formula	symmetry	experiment	method	V/N [Å³ per atom]
In2O3	R3m	In2O3 (R-3c): volume 12.61 Å³/atom (diffraction)	SCAN+rVV10	13.3
Bi<sub>2</sub>OSe<sub>2</sub>	Cmc2<sub>1</sub>	-	DFT-LDA	23.2
Na<sub>2</sub>ZnOTe	P4/mmm	-	DFT (PBEsol)	18.0
Ti<sub>2</sub>S	P-3m1	Ti2S (Pnnm): volume 14.72 Å³/atom (diffraction)	PET-MAD-S 1.6 (machine-learned potential)	16.1
LaCuGe	P-6m2	-	DFT-LDA	20.7
Mg<sub>2</sub>Cd<sub>3</sub>S<sub>4</sub>Se	Imm2	-	DFT (PBEsol)	24.5
fluorite-type strontium chloride	-	volume 28.23 Å³/atom (diffraction)	PET-OMAD-S+D3(BJ) (machine-learned potential)	26.5
Al<sub>2</sub>NP	Pmc2<sub>1</sub>	-	DFT (PBEsol)	14.7
Y<sub>3</sub>InN	Pm-3m	-	PET-OMat-S (machine-learned potential)	22.4
Cu<sub>2</sub>AgAu	P2/m	-	EAM (force field)	14.7
Hg<sub>2</sub>SnGeAs<sub>4</sub>	I-42m	-	DFT (PBEsol)	26.7
K2ScRuO6	No. 225	-	DFT (PBEsol)	12.5
KLi<sub>2</sub>VSe<sub>4</sub>	I-42m	-	PET-MAD-S 1.6+D3(BJ) (machine-learned potential)	24.8
Rb4TeSeS4	Cm	-	hybrid DFT (HSE06)	32.9
MgNi	P4/mmm	-	MS2	13.5
BaHgSn	P-6m2	BaHgSn (P63/mmc): volume 33.17 Å³/atom (diffraction)	OFR2	33.3